Calculations on Li$_6$S$_2$HI (C2, monoclinic) (-1.5% (001) biaxial strain) with r2SCAN+D4 yield a calculated smallest direct gap of 4.277 eV.
Calculations on V4S7Se (R3m) with DFT (r2SCAN) yield a density of states within about 0.4 eV of the Fermi level of 0.464 states/eV per atom, a spin polarisation near the Fermi level of 70.43 % and a largest spin moment on one atom of 1.103 μB.
With MACE-MPA-0 (machine-learned potential), we obtain for Sc$_3$Co$_2$Ge$_3$ (Cmcm, orthorhombic) (-2% (001) biaxial strain) an energy relative to the unstrained cell of 7.869 meV/atom and a mean in-plane stress, positive in tension of -3.939 GPa.
With PBE+D3(BJ), we obtain for matlockite-type SrFBr (P4/nmm, tetragonal) (uniaxially strained by -3% along [110]) (remark: doubtful) a hole mass (harmonic mean over directions) of 4.304 m_e.
Calculations on W$_3$Mo$_5$ (C2, monoclinic) (+2.4% biaxial strain in (001), no Poisson relaxation) with DFT (r2SCAN) yield a density of states within about 0.2 eV of the Fermi level of 0.523 states/eV per atom and a mean in-plane stress, positive in tension of 14.12 GPa.
With revPBE, we obtain for LuNbSi$_2$ (Pmc2$_1$, orthorhombic) (with the lattice vectors of ScNbSi$_2$) a density of states within about 0.2 eV of the Fermi level of 0.238 states/eV per atom.
With DFT (PBEsol), we obtain for InGa2P3 (P3m1) (+1.5% biaxial strain in the (0001) plane) (remark: doubtful) a static permittivity of 14.1.
Calculations on AlBAs$_2$ (Pmm2, orthorhombic) with rev-vdW-DF2 (remark: doubtful) yield a lattice constant b of 7.131 Å.
Calculations on Au4MnWO6 (P-1) with PBE+U yield a largest spin moment on one atom of 3.160 μB.
With PET-OMat-S (machine-learned potential), we obtain for HfTaC$_2$ (P4/mmm, tetragonal) a volume of 11.8 Å³/atom.
Calculations on GaAlN$_2$ (P3m1, trigonal) (+3% (0001) biaxial strain) with DFT (r2SCAN) yield a hole mass (harmonic mean over directions) of 0.593 m_e.
Calculations on SnSiO4 (Cmmm) (-1% biaxial strain in the (001) plane) with PET-OMat-S (machine-learned potential) yield a volume of 10.1 Å³/atom.
With DFT (PBE), we obtain for MgTl$_2$C$_2$ (P$\bar{3}$m1, trigonal) a density of states within about 0.2 eV of the Fermi level of 0.364 states/eV per atom.
Calculations on ZrTiO$_4$ (P2$_1$2$_1$2, orthorhombic) (-0.5% (010) biaxial strain) with DFT (PBE) yield a static permittivity of 101.9. As measured, unstrained ZrTiO4 (Pbcn) has a static permittivity of 42 (microwave range).
With DFT (PBEsol), we obtain for YSc$_2$N$_3$ (I4/mmm, tetragonal) (-0.75% (110) biaxial strain) a calculated band gap of 0.00 eV.
With DFT (PBEsol), we obtain for SnGe$_2$O$_6$ (C2/c, monoclinic) (-0.5% (001) biaxial strain) an energy relative to the unstrained cell of 0.303 meV/atom and a mean in-plane stress, positive in tension of -0.797 GPa.
With DFT (PBEsol), we obtain for Cd$_4$ZnS$_3$Se$_2$ (R3m, rhombohedral) (+0.8% (0001) biaxial strain) a volume of 25.2 Å³/atom.
Calculations on CuAu-ordered GaAlAs2 (P-4m2) (-2% biaxial strain in the (001) plane) with SCAN yield an energy relative to the unstrained cell of 7.322 meV/atom and a mean in-plane stress, positive in tension of -2.602 GPa.
With DFT (PBE), we obtain for TiPtSi (F$\bar{4}$3m, cubic) (-2.4% biaxial strain in (001), no Poisson relaxation) an energy relative to the unstrained cell of 23.75 meV/atom and a mean in-plane stress, positive in tension of -9.746 GPa.
With DFT (r2SCAN), we obtain for Cu2Bi2Cr2O9 (P21/c) a largest spin moment on one atom of 1.790 μB.
Calculations on CsCl-type TiRu with PET-OMat-S (machine-learned potential) yield a volume of 14.6 Å³/atom. In the lab, TiRu (Pm-3m) shows a volume of 14.42 Å³/atom (diffraction).
Calculations on TiMo (P4/mmm, tetragonal) with DFT (PBEsol) yield a net moment of 0.00 μB/atom.
Calculations on HfVO$_4$ (Pc, monoclinic) with DFT (r2SCAN) yield a net moment of 0.17 μB/atom.
Calculations on ZrTaSi$_2$ (Pmc2$_1$, orthorhombic) with PET-OMat-S (machine-learned potential) (remark: without LO-TO splitting) yield a top optical phonon of 421 cm-1.
Calculations on MnFeNi2 (Pmmm) with MEAM (force field) yield a shear modulus (Hill average) of 69.28 GPa, a Young's modulus (Hill average) of 183.4 GPa, a Poisson's ratio (Hill average) of 0.324, a longitudinal speed of sound in a polycrystal of 5.705 km/s, a transverse speed of sound in a polycrystal of 2.913 km/s and an elastic Debye temperature of 429.2 K.
Calculations on NbWMo2S8 (P3m1) (-1% biaxial strain in the (0001) plane) with GFN1-xTB (tight binding) yield a density of states within about 0.4 eV of the Fermi level of 0.233 states/eV per atom, an energy relative to the unstrained cell of 1.940 meV/atom and a mean in-plane stress, positive in tension of -1.963 GPa.
With PET-OMat-S (machine-learned potential), we obtain for KLiZrN2 (P-4m2) an energy of formation of -0.92 eV/atom.
With HSE06@PBE, we obtain for zircon-type ZrSiO$_4$ (-1.5% (100) biaxial strain) a calculated band gap of 6.85 eV. Measurements on unstrained ZrSiO4 (body-centred tetragonal, I41/amd) find a band gap of 6.5 eV (approximate experimental value).
With DFT (PBEsol), we obtain for HfZrC2 (R-3m) a lattice constant a of 3.280 Å, a lattice constant c of 16.07 Å, a density of 9.776 g/cm³, a mean distance to the nearest neighbour of 2.313 Å, a shortest distance from Hf to its first shell of neighbours of 2.308 Å and a longest distance from Hf to its first shell of neighbours of 2.308 Å.
Calculations on Ca2AsCl (P3m1) (+3% biaxial strain in the (0001) plane, other dimensions held) with PBE+D3 yield an energy relative to the unstrained cell of 13.36 meV/atom and a mean in-plane stress, positive in tension of 2.253 GPa.
Calculations on HfSiO$_4$ (P$\bar{4}$2$_1$m, tetragonal) (2.5 GPa) with DFT (LDA) yield a hole mass (harmonic mean over directions) of 2.112 m_e.
With DFT (PBE), we obtain for Na$_2$ZnSi$_2$O$_6$ (Fdd2, orthorhombic) (uniaxially strained by +1.5% along [010]) (remark: doubtful: the differences between the cells may be largely numerical noise or rounding) a mean electron mass of 0.47 m_e.